Computed values

Task: estimate the PBEsol result for fct PtCo.
Answer: total magnetic moment per atom 1.17 μ_B/atom
Measurements on it find a net moment of 1.2 μB/atom.

Task: estimate the r2SCAN result for cesium hexaiodostannate double perovskite (under uniaxial strain of -1% in the [001] direction).
Answer: calculated minimum direct band gap 0.431 eV

Task: estimate the SevenNet-0 (machine-learned potential) result for trigonal In₆P₅As (space group P3m1, no. 156).
Answer: bulk elastic modulus 55 GPa

Task: estimate the HSE06@PBE result for B1 calcium telluride.
Answer: calculated energy band gap 2.49 eV
Experimentally, CaTe (Fm-3m) has an optical gap of 4.1 eV.

Task: estimate the MACE-MPA-0 (machine-learned potential) result for NaLiBi2Hf4O12 (space group Pm).
Answer: mean atomic volume 13.2 Å3/atom

Q: What does SevenNet-l3i5 (machine-learned potential) give for tetragonal Na₃AsTe₄ (space group P4̄2₁c, no. 114)?
A: The formation energy from the elements is -0.54 eV atom⁻¹.

Task: estimate the PBE+D3 result for A-type lutetia (+0.75% biaxial strain parallel to (0001)) (remark: without LO-TO splitting).
Answer: highest Γ-point phonon frequency 516 cm^-1
When unstrained Lu2O3 (Ia-3) is measured, the highest zone-centre phonon is 612 cm⁻¹ (Raman).

Task: estimate the PBEsol result for rhombohedral SnTiSi₈C₁₀ (space group R3m, no. 160).
Answer: isotropic shear modulus μ (Hill approximation) 113.1 GPa, modulus of elasticity (Hill average) 286.1 GPa, stiffness matrix element C11 410.4 GPa, stiffness matrix element C12 114.9 GPa, stiffness matrix element C13 75.62 GPa and stiffness matrix element C33 472.9 GPa

Q: What does PBE give for tetragonal CuNaH₂O₂ (space group P4̄m2, no. 115)?
A: The formation energy from the elements is -0.86 eV atom⁻¹.

Q: What does rVV10 give for monoclinic Pb₂Ge₂Se₃Te₃ (space group Cm, no. 8) (+1.5% biaxial strain parallel to (001))?
A: The mean atomic volume is 29.8 Å3/atom.

Q: What does PBE+U give for monoclinic ReFeO₄ (space group C2/m, no. 12)?
A: The largest single-site spin moment (m_max) is 4.190 Bohr magnetons.

Task: estimate the PBEsol result for CuPt-ordered In₂PAs.
Answer: ρ 5.199 g/cc, mean NN distance 2.570 angstrom, unit cell dimension a 4.231 angstrom, lattice constant c 20.74 angstrom and shortest In–X distance (X any atom) 2.549 angstrom

Q: What does GFN1-xTB (tight binding) give for WMoSSe3 (space group P3m1) (+3% biaxial strain in the (0001) plane)?
A: The mean atomic volume is 19.7 Å3/atom.

Q: What does r2SCAN give for W3Nb3PtAg (space group Pmmm)?
A: The ρ is 14.11 g/cc, the mean NN distance is 2.775 angstrom, the unit cell dimension a is 3.402 angstrom, the lattice constant b is 4.438 angstrom, the lattice constant c is 8.834 angstrom and the ⟨d⟩ from the Nb site to its 12 NNs is 2.909 angstrom.

Q: What does HSE06 give for tetragonal Al₂InAs₃ (space group I4̄m2, no. 119)?
A: The calculated energy band gap is 1.83 eV.

Task: estimate the PBEsol result for tetragonal Cr₂ThSi₂ (space group I4/mmm, no. 139).
Answer: formation energy from the elements -0.46 eV atom⁻¹

Q: What does PBE give for thiospinel zinc thiochromite?
A: The mean atomic volume is 18.0 Å3/atom.
As measured, it has a volume of 17.78 Å³/atom (diffraction).

Q: What does PBEsol give for orthorhombic Ti₄SiAl₃ (space group Cmmm, no. 65)?
A: The near-Fermi-level density of states (DOS, window half-width ≈ 0.2 eV) is 0.749 states/eV per atom.

Task: estimate the PET-MAD-S 1.6 (machine-learned potential) result for trigonal NbSiC₂ (space group P3m1, no. 156).
Answer: formation energy from the elements -0.09 eV atom⁻¹

Task: estimate the PBEsol result for a sheet of MoWO₆ (strained -1% along both in-plane axes).
Answer: calculated minimum direct band gap 1.965 eV

Task: estimate the PBE result for rhombohedral GaAlO₃ (space group R3̄, no. 148) (-3% biaxial strain parallel to (0001)).
Answer: calculated energy band gap 4.50 eV
Experimentally, GaAlO3 (alloy, R-3c) has a band gap of 6.45 eV (film, XPS energy-loss onset).

Task: estimate the PBEsol result for hexagonal Co₆MgSi₆ (space group P6/mmm, no. 191) (using the MgCo₆Ge₆ cell parameters).
Answer: near-Fermi-level density of states (DOS, window half-width ≈ 0.4 eV) 0.646 states/eV per atom

Q: What does PET-OMAD-S (machine-learned potential) give for cubic AgAuMg₂ (space group Fm3̄m, no. 225) ((111) biaxial strain, ε∥ = +3%, ε⊥ = 0)?
A: The energy relative to the unstrained structure is 16.88 meV/atom and the direction-averaged in-plane stress σip (positive for tension) is 4.816 GPa.

Task: estimate the PBE0 result for Janus SnSSe (space group P3m1, no. 156).
Answer: calculated minimum direct band gap 2.563 eV